Computed values

According to MS-PBEl, Ga2InN2As in Imm2 has a V/N of 16 Å^3/atom.
At the TASK level, TaCo2Al in Fm-3m shows a DOS near EF (about ±0.2 eV) of 0.192 states/eV per atom, an average vF of 5.219 10⁵ m/s, a spin polarization near the Fermi level of 99.72 % and a largest atomic spin magnetic moment of 1.247 μB. As measured, it has an ordered moment of 0.75 μB (for Co).
At the DFT (LDA) level, LaPtAsO6 in P312 shows a c13 of 119.1 GPa, a c33 of 202.4 GPa, a c44 of 66.56 GPa, a Hill-averaged Poisson ratio of 0.347, a longitudinal sound speed in the polycrystalline material of 5.798 km/s and a transverse sound velocity vt of the polycrystalline aggregate of 2.803 km/s.
According to DFT (r2SCAN), CsRb3K2As2 in P3m1 (+2% uniaxial strain along [0001]) has a lowest optical phonon frequency at Γ (imaginary shown as negative) of 37.70 cm^-1.
According to DFT-PBEsol, SrTaPt in P4/nmm has a bulk resistivity at room temperature of 36 micro-ohm cm.
According to rVV10, TiPt2S3Se3 in P3m1 (-3% biaxial strain in the (0001) plane) (remark: without LO-TO splitting) has a highest Γ-point phonon frequency of 331 cm^-1.
According to DFT-PBEsol, SrYAl4 in F-43m has a theoretical VBM–CBM gap of 0.0 eV.
According to PET-OMat-S (machine-learned potential), La2Sc4In3Ga3 in I4/mmm has a ΔEf of -0.5 eV atom⁻¹.
According to vdW-DF-C09, LaLuScAu3 in I4/mmm has a DOS near EF (about ±0.4 eV) of 0.796 states/eV per atom.
At the hybrid DFT (HSE06) level, AlScPAs in R3m shows a theoretical VBM–CBM gap of 1.6 eV.
At the DFT-PBEsol level, CdPt3 in Cmmm (keeping the Pt3In lattice) shows an EPC constant λ of 0.349 and an electronic MFP λe (T = 300 K) of 7.534 nm.
At the DFT (LDA) level, NaGaPH in P3m1 shows a V/N of 16 Å^3/atom.